CsTbZnSe3 (Cmcm): calculated and measured properties

### Volume
| source | value | notes |
|---|---|---|
| HSEsol | 29.59 Å³/atom | calculated |
| r2SCAN+rVV10 | 29.7 Å³/atom | calculated |
| HSE06 | 31.06 Å³/atom | calculated |
| experiment | 29.93 Å³/atom | 153 K, diffraction |

### Density
| source | value | notes |
|---|---|---|
| HSE06 | 5.29 g/cm³ | calculated |
| r2SCAN+rVV10 | 5.54 g/cm³ | calculated |
| HSEsol | 5.56 g/cm³ | calculated |
| experiment | 5.493 g/cm³ | orthorhombic, 153 K, X-ray density |